{"formula": "RbLuTe2", "sg": "#166", "xc": "WC", "mean electron effective mass [m_e]": 0.45}
{"formula": "Sc2ZnSnO6", "sg": "R3", "xc": "PBEsol", "elastic Debye temperature [K]": 513.8}
{"formula": "2H-CuAlO2", "xc": "TASK", "calculated band gap [eV]": 2.74}
{"formula": "PdPb2", "sg": "#140", "case": "with the lattice vectors of PdIn2", "xc": "PBEsol", "density of states within about 0.2 eV of the Fermi level [states/eV per atom]": 0.427}
{"formula": "Mg5S4Se", "sg": "C2/m", "xc": "r2SCAN", "mean distance from the Mg site to its 6 nearest neighbours [Å]": 2.630}
{"formula": "TeS", "sg": "#186", "xc": "PBEsol", "volume [Å³/atom]": 38.5}
{"formula": "LaNiPdAs2", "sg": "#119", "case": "under biaxial strain of +0.5% in the (110) plane", "xc": "r2SCAN", "density of states within about 0.2 eV of the Fermi level [states/eV per atom]": 0.374, "energy relative to the unstrained cell [meV/atom]": 0.429, "mean in-plane stress, positive in tension [GPa]": 0.707}
{"formula": "zincblende CdTe", "case": "under biaxial strain of +2% in the (110) plane", "xc": "PET-OMAD-S+D3(BJ) (machine-learned potential)", "energy relative to the unstrained cell [meV/atom]": 5.537, "mean in-plane stress, positive in tension [GPa]": 1.340}
{"formula": "KScHf2O6", "sg": "Imm2", "xc": "DD-r2SCANH", "calculated smallest direct gap [eV]": 6.742}
{"formula": "YMoO3", "sg": "#62", "case": "+2.4% strain applied along the [001] axis", "xc": "PBEsol+DMFT", "remark": "not the ground state", "largest lasting moment of a d shell in the paramagnet [μB]": 2.646, "largest instantaneous moment of a d shell [μB]": 2.843}
{"formula": "LiBeSb", "sg": "#216", "xc": "r2SCAN+D3(BJ)", "volume [Å³/atom]": 17.9, "lab value": "LiBeSb (P63mc): volume = 16.78 Å³/atom (diffraction)"}
{"formula": "Cu3AsS2Se2", "sg": "#5", "xc": "r2SCAN", "remark": "without LO-TO splitting", "highest zone-center phonon frequency [cm-1]": 301}